Crystal  Space group  Case  Method  Calculated band-gap energy [eV]  expt.
rhombohedral silver tantalate  R3c  r2SCAN-optimized structure  an optimally tuned hybrid with spin-orbit coupling  4.63  -
strontium lithium nitridoaluminate (LiSrAl₃N₄)  P-1  r2SCAN-optimized structure  QSGW with the vertex  5.51  band gap 4.7 eV
tetragonal cesium superoxide  I4/mmm  -  vdW-DF3-opt2  0.00  -
kagome-staircase nickel orthovanadate  -  -  r²SCAN+U  2.83  band gap 2.35 eV (Kagome staircase, commensurate antiferromagnetic state, single crystal, 1.6 K, optical absorption)
Li₂In₂GeS₆  Cc  r2SCAN-optimized structure  CAM-B3LYP  5.88  band gap 3.45 eV (powder)
Rb₂AgVS₄  Fddd  r2SCAN+rVV10 optimized structure  B3LYP  2.73  -
cubic CsSnCl3  Pm-3m  on the r2SCAN+rVV10 structure  r²SCAN0  1.75  band gap 2.83 eV (cubic perovskite, powder, 300 K, UV-visible diffuse reflectance)
CsGdCdSe₃  Cmcm  -  PBE0  3.75  band gap 2.54 eV (single crystal, (001) face)